{"compound": "rhombohedral CoPdGe4", "space_group": "R-3m, rhombohedral", "system": "-3% biaxial strain in the (0001) plane", "method": "DFT-r2SCAN", "min. optical phonon freq. at Γ (imag. as negative) [cm^-1]": 64.44}
{"compound": "tetragonal BaScSi", "space_group": "P4/nmm, tetragonal", "method": "DFT-r2SCAN", "electrical resistivity at 300 K [uOhm cm]": 87.2}
{"compound": "orthorhombic CdSiPAs", "space_group": "I212121, orthorhombic", "method": "DFT-PBEsol", "volume per atom [Å^3/atom]": 22.2}
{"compound": "MgGeAs2", "space_group": "I-42d", "method": "MS1", "ΔHf [eV per atom]": -0.33}
{"compound": "orthorhombic LaTi2Rh2", "space_group": "Fmmm, orthorhombic", "method": "TPSS", "computed energy band gap [eV]": 0.00}
{"compound": "tetragonal V3Pd2", "space_group": "I4/mmm, tetragonal", "method": "DFT-PBEsol", "elastic modulus C33 [GPa]": 246.1, "elastic modulus C44 [GPa]": 76.82, "ν_VRH": 0.363, "speed of sound (longitudinal, polycrystalline) [km s⁻¹]": 5.613, "polycrystalline shear wave velocity [km s⁻¹]": 2.606, "Debye temperature ΘD from the average sound velocity [K]": 366.1}
{"compound": "tetragonal Cd4MgSeTe4", "space_group": "I-4m2, tetragonal", "method": "DFT-HSE06", "volume per atom [Å^3/atom]": 33.7}
{"compound": "Cd3ZnS4", "space_group": "R3m", "method": "DFT-PBEsol", "remark": "doubtful", "ε∞ (isotropic average)": 6.377, "zero-frequency electronic refractive index (directional average)": 2.525}
{"compound": "Mg3ZnCd", "space_group": "Imm2", "method": "DFT-r2SCAN", "remark": "without LO-TO splitting", "highest Γ-point phonon frequency [cm^-1]": 280}
{"compound": "trigonal Sn2WMoS8", "space_group": "P3m1, trigonal", "method": "r²SCAN+rVV10", "min. optical phonon freq. at Γ (imag. as negative) [cm^-1]": -35.17}
{"compound": "zincblende ZnO", "method": "DFT-r2SCAN", "volume per atom [Å^3/atom]": 11.9, "experiment": "ZnO (P63mc): volume 11.90 Å³/atom (293 K, diffraction)"}
{"compound": "Mg4ZnCdS6", "space_group": "C2/m", "system": "at 5 GPa", "method": "DFT-PBEsol", "εs": 17.8}
{"compound": "GaAl2P2Sb", "space_group": "I-4m2", "system": "-3.6% uniaxial strain along [001]", "method": "DFT-PBEsol", "computed minimum direct band gap [eV]": 0.830}
{"compound": "CoGe2", "space_group": "Fm-3m", "system": "on the lattice of CoSi2", "method": "DFT-PBEsol", "net spin moment [μ_B/atom]": 0.00}
{"compound": "orthorhombic NbRuNiCu", "space_group": "Pmmm, orthorhombic", "method": "DFT-r2SCAN", "volume per atom [Å^3/atom]": 13.2}
{"compound": "tetragonal NaLi2BrI2", "space_group": "I4/mmm, tetragonal", "method": "DFT-PBEsol", "remark": "without LO-TO splitting", "highest Γ-point phonon frequency [cm^-1]": 179}
{"compound": "tetragonal TiSiO4", "space_group": "I41/a, tetragonal", "method": "DFT-HSE06", "computed energy band gap [eV]": 4.16}
{"compound": "hexagonal Ba2Ga3Si", "space_group": "P6/mmm, hexagonal", "system": "-1% biaxial strain in the (11-20) plane", "method": "DFT (LDA)", "electronic DOS in a window of about ±0.4 eV centered on the Fermi energy [states/eV per atom]": 0.485}
{"compound": "tetragonal Ca2ZnSn", "space_group": "P4/mmm, tetragonal", "method": "DFT-PBEsol", "Debye temperature ΘD from the average sound velocity [K]": 266.1}
{"compound": "orthorhombic ZrTiSi", "space_group": "Fmmm, orthorhombic", "method": "PBEsol+SOC", "electronic DOS in a window of about ±0.2 eV centered on the Fermi energy [states/eV per atom]": 0.685}
{"compound": "monoclinic PoSe2", "space_group": "C2/m, monoclinic", "method": "DD-RSH-CAM", "computed energy band gap [eV]": 0.89}
{"compound": "ZnPdAu6", "space_group": "I4/mmm", "method": "DFT-HSE06", "volume per atom [Å^3/atom]": 16.8}
{"compound": "Al2SnSe", "space_group": "I-42d", "system": "on the lattice of Al2SnTe", "method": "DFT-r2SCAN", "min. optical phonon freq. at Γ (imag. as negative) [cm^-1]": 78.95}
{"compound": "rhombohedral Hf2V3Cr", "space_group": "R-3m, rhombohedral", "method": "DFT-r2SCAN", "ΔHf [eV per atom]": 0.03}